First-principles data

Crystal; Symmetry; Case; Method; Result; observed
CdTlCl₃; Imma; chlorine-site selenium (site 2 of 2), substituted fraction x = 1/18; HSE; "unit-cell parameter a 7.330 Å; cell length b 10.33 Å; lattice constant c 7.437 Å; mean dopant–neighbour distance over the 2 closest atoms 2.697 Å; volume change per atom 0.887 %"; -
Ta₃BaK₂O₉; P3̄m1; tantalum-site zirconium (site 2 of 2), substituted fraction x = 1/6; r²SCAN; "unit-cell parameter a 5.725 Å; lattice constant c 7.016 Å; mean dopant–neighbour distance over the 6 closest atoms 2.101 Å; volume change per atom 1.724 %"; -
Hf₅Ge₃; P6₃/mcm; hafnium-site tungsten (8-fold site), substituted fraction x = 1/20; r²SCAN; "unit-cell parameter a 7.931 Å; lattice constant c 5.503 Å; mean dopant–neighbour distance over the 8 closest atoms 2.756 Å; volume change per atom -1.184 %"; -
IrCaO₃; R3̄; -; r²SCAN; "unit-cell parameter a 5.455 Å; lattice constant c 14.71 Å; mass per unit volume 7.369 g/cm^3; nearest-neighbor distance averaged over all atoms 2.062 Å; min. internuclear distance 2.012 Å"; -
Ti; P6/mmm; -; r²SCAN; "unit-cell parameter a 4.568 Å; lattice constant c 2.825 Å"; a = 4.627, c = 2.83 Å (polycrystal, X-ray diffraction)
Ca4Ga2Al; R-3m; -; r²SCAN; "unit-cell parameter a 5.161 Å; lattice constant c 25.34 Å; mass per unit volume 2.784 g/cm^3; nearest-neighbor distance averaged over all atoms 3.149 Å; min. internuclear distance 3.113 Å"; -
ordered Sn₀.₅Ge₀.₅In₂Se₄; R3m; -; GGA-PBEsol; "unit-cell parameter a 8.171 Å; lattice constant c 19.76 Å"; -
GeSe2; I-42d; Te substituting for Se, 1 in 32; HSE; "unit-cell parameter a 6.032 Å; lattice constant c 9.543 Å; mean dopant–neighbour distance over the 2 closest atoms 2.561 Å; volume change per atom 0.912 %"; -